DFT results

Crystal & Space group & expt. & Theory & Result \\
\hline
zinc-blende GaP & F-43m & electron mass 0.254 m_e & r²SCAN+D4 & electron effective mass for density of states calculations 1.30 mₑ; smallest splitting between the lowest and next conduction bands near the conduction band minimum 0.20 eV; lightest principal electron mass 0.34 mₑ; maximum directional electron effective mass 0.34 mₑ; interband spacing to the next-higher band at the electron band edge 0.57 eV; m*_DOS,h 1.38 mₑ \\
n = 2 Ruddlesden–Popper Ti2Sr3O7 & - & electronic permittivity 4.7 (powder, infrared reflectivity fit) & HSE06, on the structure from r²SCAN & ε∞ (HSE06) 4.50 \\